{"formula": "B4N2PAs", "sg": "P3m1", "case": "at 12 GPa", "xc": "DFT (PBEsol)", "volume [Å³/atom]": 8.7}
{"formula": "Co4HfNbSi4", "sg": "Cmmm", "xc": "HSE06 hybrid DFT", "volume [Å³/atom]": 12.7}
{"formula": "MgPtSn", "sg": "F-43m", "xc": "r2SCAN+SOC", "volume [Å³/atom]": 20.7}
{"formula": "Zr4PdAu", "sg": "P4/mmm", "xc": "HISS", "volume [Å³/atom]": 20.6}
{"formula": "TlYTe2", "sg": "R3m", "xc": "HSE06 hybrid DFT", "volume [Å³/atom]": 35.2}
{"formula": "Ca3PBr3", "sg": "Pm-3m", "xc": "DFT-LDA", "volume [Å³/atom]": 26.6}
{"formula": "HfS3", "sg": "P21/m", "case": "+1% uniaxial strain along [100]", "xc": "HSE06+D3", "volume [Å³/atom]": 20.7}
{"formula": "α-SrSiO3", "sg": "C2/c", "case": "+3.6% biaxial strain in the (001) plane", "xc": "DFT (PBEsol)", "volume [Å³/atom]": 15.4, "measured": "unstrained SrSiO3 (C2/c): volume = 14.92 Å³/atom (293 K, diffraction)"}
{"formula": "Cs2CoS2F", "sg": "P-3m1", "case": "+0.75% uniaxial strain along [0001]", "xc": "DFT (PBEsol)", "volume [Å³/atom]": 21.2}
{"formula": "SrLaPSe", "sg": "R3m", "xc": "r2SCAN meta-GGA", "volume [Å³/atom]": 29.6}
{"formula": "AlInN2", "sg": "P-4m2", "case": "+3% [100] uniaxial strain", "xc": "optB88-vdW", "volume [Å³/atom]": 13.3}
{"formula": "Hf2Zr2C", "sg": "P4/mmm", "xc": "SCAN", "volume [Å³/atom]": 19.0}
{"formula": "AgY2ScC", "sg": "P4/mmm", "xc": "r2SCAN meta-GGA", "volume [Å³/atom]": 21.7}
{"formula": "Rb2MnCl4 (rubidium tetrachloromanganate(II))", "sg": "I4/mmm", "xc": "HISS", "volume [Å³/atom]": 29.7, "measured": "volume = 29.40 Å³/atom (diffraction)"}
{"formula": "CrCdGaF6", "sg": "P312", "xc": "DFT (PBEsol)", "volume [Å³/atom]": 15.3}
{"formula": "ScInO3", "sg": "Pmn2_1", "xc": "vdW-DF2", "volume [Å³/atom]": 12.6}
{"formula": "CdAsO2Cl", "sg": "P2_1/m", "xc": "DFT (PBEsol)", "volume [Å³/atom]": 16.6}
{"formula": "HfCuNiAl", "sg": "F-43m", "xc": "MS-PBEl", "volume [Å³/atom]": 14.1}
{"formula": "Pb2SnSSe2", "sg": "P-3m1", "case": "-2% biaxial strain parallel to (10-10)", "xc": "vdW-DF2", "volume [Å³/atom]": 30.8}
{"formula": "Ru2NiGa", "sg": "P4/mmm", "xc": "HSE06 hybrid DFT", "volume [Å³/atom]": 12.6}
{"formula": "ZnCd3SSe2Te", "sg": "Cm", "case": "+1% [010] uniaxial strain", "xc": "Stillinger-Weber (force field)", "volume [Å³/atom]": 27.1}
{"formula": "Mg4CoPt3Sb4", "sg": "P-43m", "xc": "r2SCAN meta-GGA", "volume [Å³/atom]": 20.1}
{"formula": "GaScInN3", "sg": "P2/m", "xc": "MACE-MPA-0 (machine-learned potential)", "volume [Å³/atom]": 11.5}
{"formula": "MgAgGaS3", "sg": "Cm", "xc": "r2SCAN meta-GGA", "volume [Å³/atom]": 22.0}